{"compound": "CsK3Li2Sb2", "space_group": "Pm, #6", "method": "PBEsol+D3", "CBM effective mass [mₑ]": 0.16}
{"compound": "ZrS", "space_group": "P4/nmm", "experimental value": "volume 19.88 Å³/atom (diffraction)", "method": "DFT (PBEsol)", "V/N [Å3/atom]": 17.3}
{"compound": "WPt2", "space_group": "Cmcm, #63", "method": "r2SCAN meta-GGA", "V/N [Å3/atom]": 15.2}
{"compound": "Ca2MgCu2", "space_group": "P-3m1, #164", "system": "point defect Pb_Mg, sublattice concentration 1/6", "method": "PET-OMat-S (machine-learned potential)", "substitution energy [eV]": 0.18}
{"compound": "GaAl4N5", "space_group": "Immm", "system": "(001) surface, 21.7 Å film", "method": "HSE06 hybrid DFT", "theoretical band gap [eV]": 2.38}
{"compound": "Rb2NaZrOF5", "space_group": "I4mm, #107", "system": "(100)-oriented surface, 12.3 Å thick film", "method": "GAM", "electron affinity [eV]": 1.74}
{"compound": "Ti4TaCo5", "space_group": "P4/mmm", "method": "BEEF-vdW", "density of states N(E) averaged over approximately EF ± 0.2 eV [states/eV per atom]": 0.915, "spin polarisation near the Fermi level [%]": 46.18, "largest atomic spin magnetic moment [μ_B]": 1.202}
{"compound": "Li2TiN2", "space_group": "P-3m1", "system": "(11-20) surface, 6.1 Å film", "method": "DFT-LDA", "electron affinity [eV]": 2.39}
{"compound": "BaIrSnGe", "space_group": "P4/nmm, #129", "system": "(100)-oriented surface, 6.3 Å thick film", "method": "DFT-LDA", "remark": "doubtful", "workfunction [eV]": 2.67}
{"compound": "CuAlSe2", "space_group": "R3m, #160", "system": "(11-20)-oriented surface, 9.9 Å thick film", "method": "r2SCAN meta-GGA", "electron affinity [eV]": 4.40}
{"compound": "Si2CN4", "space_group": "Pc, #7", "system": "vanadium on the Si site, sublattice concentration 1/8", "method": "SevenNet-l3i5 (machine-learned potential)", "substitution energy [eV]": 1.62}
{"compound": "Ca3HfSn2N6", "space_group": "C2/m", "method": "HSE06 hybrid DFT", "remark": "doubtful: it includes the strain energy of another functional's geometry", "mixing energy relative to CaHfN2 and CaSnN2 in the R-3m structure [meV per atom]": 49.91}
{"compound": "MgCdS2", "space_group": "Cm", "method": "HSE06 hybrid DFT", "CBM effective mass [mₑ]": 0.23}
{"compound": "Nb2SSe3", "space_group": "P-6m2, #187", "system": "point defect Sb_Nb (site 1 of 3), sublattice concentration 1/12", "method": "MACE-MPA-0 (machine-learned potential)", "remark": "doubtful: it includes the strain energy of another functional's geometry", "substitution energy [eV]": 3.41}
{"compound": "Y6Co2Zn", "space_group": "Immm, #71", "system": "point defect Fe_Co (9-fold site), sublattice concentration 1/8", "method": "AM05", "remark": "doubtful: it includes the strain energy of another functional's geometry", "substitution energy [eV]": 1.00}
{"compound": "V2CdBr6", "space_group": "C2/m, #12", "system": "free-standing 2D crystal, 1-layer-thick film", "method": "DFT-LDA", "remark": "not the ground state", "enthalpy of formation [eV/atom]": -1.08}
{"compound": "Pd3In", "space_group": "Pm-3m", "system": "(311) surface, 7.2 Å film", "method": "HISS", "workfunction [eV]": 4.53}
{"compound": "LaAgF4", "space_group": "P4/mmm, #123", "system": "(101)-oriented surface, 9.9 Å thick film", "method": "HISS", "remark": "doubtful: it includes the strain energy of another functional's geometry", "surface energy per unit area [J/m2]": 0.37}
{"compound": "CuIn5", "space_group": "I4/mcm, #140", "method": "PET-OMat-S (machine-learned potential)", "G_VRH [GPa]": 8.82, "Young's modulus (Voigt–Reuss–Hill average) [GPa]": 24.59, "elastic modulus C11 [GPa]": 53.17, "elastic modulus C12 [GPa]": 24.46, "elastic modulus C13 [GPa]": 34.92, "elastic modulus C33 [GPa]": 51.72}
{"compound": "BaAl2Si2", "space_group": "I4/mmm, #139", "method": "SOGGA", "density of states N(E) averaged over approximately EF ± 0.2 eV [states/eV per atom]": 0.254}
{"compound": "HfZrIr2W2", "space_group": "Imm2, #44", "method": "r2SCAN meta-GGA", "incompressibility [GPa]": 247}
{"compound": "CoCu2Al", "space_group": "C2/m, #12", "method": "PET-OMat-S (machine-learned potential)", "G_VRH [GPa]": 52.12, "Young's modulus (Voigt–Reuss–Hill average) [GPa]": 139.9, "ν_VRH": 0.343, "speed of sound (longitudinal, polycrystalline) [km/s]": 5.426, "vt (polycrystal) [km/s]": 2.655, "Debye temperature from elastic constants [K]": 388.3}
{"compound": "BaMgSe2O8", "space_group": "R-3, #148", "method": "DFT (PBEsol)", "remark": "doubtful", "hole effective mass mh* harmonically averaged over directions [mₑ]": 2.691}
{"compound": "Mg3ZnO4", "space_group": "P4/nmm, #129", "system": "(100)-oriented surface, 7.5 Å thick film", "method": "DFT (PBEsol)", "electron affinity [eV]": 3.34}